When AgHg2O2(NO3) in Pnma is calculated with hybrid DFT (HSE06), the calculated band gap Eg is 1.99 eV.
We ran hybrid DFT (HSE06) on Mg8RuIr7F48 in R-3 and found that its calculated band gap Eg is 2.04 eV.
When chalcopyrite CdSnP2 is calculated with DD-r2SCANH with spin-orbit coupling, the calculated band gap Eg is 1.20 eV. When it is measured, the band gap is 1.17 eV (chalcopyrite).
We ran hybrid DFT (HSE06) on Ca3H5Cl in Cmcm and found that its calculated band gap Eg is 2.97 eV.
When HgGaSbTe in R3m (start: HSE06) is calculated with GW (G₀W₀@HSE06), the calculated band gap Eg is 0.33 eV.
We ran hybrid DFT (HSE06) on Cd5ZnO6 in C2/m and found that its calculated band gap Eg is 1.02 eV. In experiments on Cd5ZnO6 (alloy, Fm-3m), the band gap is 1.09 eV (film, ARPES).
We ran an optimally tuned hybrid with spin-orbit coupling on CaBiS2I in C2/m and found that its calculated band gap Eg is 2.47 eV.
We ran DFT (r2SCAN) on Co8Rh15MoS32 in R-3m and found that its calculated band gap Eg is 0.20 eV.
When CaFeReO6 in Pc is calculated with hybrid DFT (HSE06), the calculated band gap Eg is 2.72 eV.
When Ge2As2O7 in P-1 is calculated with hybrid DFT (HSE06), the calculated band gap Eg is 5.43 eV.
When BiScO3 in R3c (start: r²SCAN) is calculated with GW (G₀W₀@r2SCAN), the calculated band gap Eg is 4.57 eV.
We ran DFT (LDA) on Ti5VC6 in C2/m and found that its calculated band gap Eg is 0.00 eV.
We ran hybrid DFT (HSE06) on gamma-eucryptite (LiAlSiO4) in Pc and found that its calculated band gap Eg is 7.04 eV.
When La4Zn2O in Fd-3m is calculated with r2SCAN+rVV10, the calculated band gap Eg is 0.00 eV.
When Ta2ReSeS5 in Cm is calculated with DFT (r2SCAN), the calculated band gap Eg is 0.00 eV.
We ran r2SCANh on Ca2CuZn2P3 in P63/mmc and found that its calculated band gap Eg is 0.95 eV.
We ran DFT (r2SCAN) on Ir3Cu in P4/mmm and found that its calculated band gap Eg is 0.00 eV.
We ran DFT (r2SCAN) on Ca2Zn5Si in Amm2 and found that its calculated band gap Eg is 0.00 eV.
When Li5ReN4 in Pmmn is calculated with r2SCAN+rVV10, the calculated band gap Eg is 3.32 eV.
When Ba3Ag2S4 in C2/m is calculated with hybrid DFT (HSE06), the calculated band gap Eg is 2.64 eV.
When CdTi(BO3)2 in R-3 is calculated with hybrid DFT (HSE06), the calculated band gap Eg is 4.52 eV.
When Mn2Co3Al in P-3m1 is calculated with DFT (r2SCAN), the calculated band gap Eg is 0.00 eV.
We ran DFT (r2SCAN) on TiNb6Mo3 in P21/m and found that its calculated band gap Eg is 0.00 eV.
When cubic Laves phase Au2Bi is calculated with HSE06 with spin-orbit coupling, the calculated band gap Eg is 0.00 eV. When it is measured, the band gap is 0 eV (a metal, no gap).
We ran HSEsol on ordered Mg0.5Cd0.4375Zn0.0625Te0.25Se0.75 in P1 and found that its calculated band gap Eg is 2.34 eV.
When ZrSb in Cmcm is calculated with DFT (r2SCAN), the calculated band gap Eg is 0.00 eV.
When Bi6WO12 in R-3 is calculated with hybrid DFT (HSE06), the calculated band gap Eg is 3.40 eV.
When AgZn3InS5 in P1 is calculated with DD-r2SCANH with spin-orbit coupling, the calculated band gap Eg is 2.86 eV.
When Hg4MnTe4S in I-4 is calculated with hybrid DFT (HSE06), the calculated band gap Eg is 0.71 eV.
We ran GW (G₀W₀@r2SCAN) on KSn3As3 in Pnma (start: r²SCAN) and found that its calculated band gap Eg is 0.99 eV.
When AlTi2O5 in Cmcm is calculated with DFT (r2SCAN), the calculated band gap Eg is 0.00 eV.
When Ca4Ta2O9 in P-3c1 is calculated with DD-RSH-CAM with spin-orbit coupling, the calculated band gap Eg is 7.93 eV.